Simulation summary

KRbMg3GeP4 (space group No. 3), [001] axis strained uniaxially by -2.4% by r²SCAN => lowest optical phonon at the zone centre (negative if imaginary) 57.80 cm⁻¹
BePbSb2 (space group No. 122), +1% (100) biaxial strain by PET-OMAD-S (machine-learned potential) => lowest optical phonon at the zone centre (negative if imaginary) 43.84 cm⁻¹
CaTiSb2 (space group R3m) by HSE06 => lowest optical phonon at the zone centre (negative if imaginary) 113.0 cm⁻¹
Ti4Si3GeS4 (space group I-42m) by GGA-PBEsol => lowest optical phonon at the zone centre (negative if imaginary) 145.4 cm⁻¹
MgZn3Se2Te2 (space group P3m1), at 6 GPa by r²SCAN => lowest optical phonon at the zone centre (negative if imaginary) 20.55 cm⁻¹
O3-lithium cobalt oxide, [1-100] axis strained uniaxially by +3.6% by GGA-PBEsol => lowest optical phonon at the zone centre (negative if imaginary) 193.0 cm⁻¹, mean lattice thermal conductivity at 300 K 21.46 W/(m K), lattice thermal conductivity across the c axis at 300 K 29.28 W/(m K), lattice thermal conductivity along the c axis at 300 K 5.824 W/(m K), mean lattice thermal conductivity at 300 K with a single isotope of each element 21.81 W/(m K) [expt.: unstrained LiCoO2 (R-3m): thermal conductivity 4 W/(m K) (polycrystal, 280 K, steady-state)]
InGaAlAs3 (space group Cc), on the lattice of InGaAlP3 by r²SCAN => lowest optical phonon at the zone centre (negative if imaginary) 43.67 cm⁻¹, mean electronic relative permittivity 9.605, long-wavelength refractive index (mean over directions) 3.099
SrCa4CdSe6 (space group No. 12) by r²SCAN => lowest optical phonon at the zone centre (negative if imaginary) 54.23 cm⁻¹
NaLi3B2F10 (space group No. 12) by PET-OMat-S (machine-learned potential) => lowest optical phonon at the zone centre (negative if imaginary) -105.8 cm⁻¹
BaCuPF (space group No. 129), in the BaMnPF lattice by MACE-MPA-0 (machine-learned potential) (remark: doubtful: it relaxed to a cell whose proportions differ from the given one's by over 8%) => lowest optical phonon at the zone centre (negative if imaginary) 60.98 cm⁻¹
ZnS (zinc sulfide) (space group No. 156), -1% (10-10) biaxial strain by r²SCAN => lowest optical phonon at the zone centre (negative if imaginary) 33.27 cm⁻¹
LaPdCo4 (space group Cmmm) by GGA-PBEsol => lowest optical phonon at the zone centre (negative if imaginary) 59.93 cm⁻¹
LaNiBN (space group No. 129) by PET-OMAD-S (machine-learned potential) => lowest optical phonon at the zone centre (negative if imaginary) 48.68 cm⁻¹
PdNi2Ga (space group No. 123), -0.8% (110) biaxial strain by HSE06 (remark: doubtful: it relaxed to a cell whose proportions differ from the given one's by over 8%) => lowest optical phonon at the zone centre (negative if imaginary) 114.5 cm⁻¹
Rh2In3 (space group No. 164), under an applied pressure of 4 GPa by r²SCAN => lowest optical phonon at the zone centre (negative if imaginary) 109.7 cm⁻¹
Mg4SnS4Te (space group No. 160) by GGA-PBEsol => lowest optical phonon at the zone centre (negative if imaginary) 60.45 cm⁻¹
RaS2 (space group No. 15), -0.8% (001) biaxial strain by GGA-PBEsol => lowest optical phonon at the zone centre (negative if imaginary) 50.36 cm⁻¹
K2ScSbTe3S (space group No. 6), [001] axis strained uniaxially by +2.4% by GGA-PBEsol => lowest optical phonon at the zone centre (negative if imaginary) 46.75 cm⁻¹, mean electronic relative permittivity 9.613, long-wavelength refractive index (mean over directions) 3.100
Mg6Ti2NbPb3 (space group No. 12) by r²SCAN => lowest optical phonon at the zone centre (negative if imaginary) 73.94 cm⁻¹
LiYPtPb (space group F-43m) by LDA => lowest optical phonon at the zone centre (negative if imaginary) 108.3 cm⁻¹
Ga2SeS (space group No. 156), [1-100] axis strained uniaxially by +1% by r2SCAN+D3(BJ) => lowest optical phonon at the zone centre (negative if imaginary) 19.81 cm⁻¹
Rh2Co3Ni (space group No. 12) by HSE06 => lowest optical phonon at the zone centre (negative if imaginary) 92.79 cm⁻¹
Sc3NiCu2 (space group No. 65), under an applied pressure of 4 GPa by GGA-PBEsol => lowest optical phonon at the zone centre (negative if imaginary) 46.98 cm⁻¹
AgGa2SbSe2 (space group No. 119) by PET-MAD-S 1.6 (machine-learned potential) => lowest optical phonon at the zone centre (negative if imaginary) 38.30 cm⁻¹, mean lattice thermal conductivity at 300 K 2.589 W/(m K), lattice thermal conductivity across the c axis at 300 K 3.227 W/(m K), mean lattice thermal conductivity at 300 K with a single isotope of each element 2.613 W/(m K)
IrGaS (space group No. 31) by SOGGA => lowest optical phonon at the zone centre (negative if imaginary) 95.47 cm⁻¹
In3AlAs4 (space group No. 156), -0.75% (0001) biaxial strain by r²SCAN => lowest optical phonon at the zone centre (negative if imaginary) 37.92 cm⁻¹
SiGe7 (space group No. 115), [110] axis strained uniaxially by -2% by GFN1-xTB (tight binding) => lowest optical phonon at the zone centre (negative if imaginary) 53.79 cm⁻¹
SrCa2Ga (space group No. 123) by GGA-PBEsol => lowest optical phonon at the zone centre (negative if imaginary) 57.08 cm⁻¹, resistivity from phonons at 300 K (in the basal plane) 38.78 μΩ cm, resistivity from phonons at 300 K (along c) 29.14 μΩ cm, electron-phonon coupling constant λ 0.344, electrons' mean free path at 300 K 5.282 nm
K2GeF2Cl4 (space group No. 139) by LDA => lowest optical phonon at the zone centre (negative if imaginary) -65.00 cm⁻¹
SrPdH4 (space group No. 71), shear strain of +4.5% between the [001] and [100] directions by PET-OMAD-S (machine-learned potential) => lowest optical phonon at the zone centre (negative if imaginary) 106.8 cm⁻¹
cubic Laves phase HfCr2 by WC => lowest optical phonon at the zone centre (negative if imaginary) 164.1 cm⁻¹
Y2Ti3MnAl4C2 (space group Fmmm) by MACE-MPA-0 (machine-learned potential) (remark: not the ground state) => lowest optical phonon at the zone centre (negative if imaginary) -38.86 cm⁻¹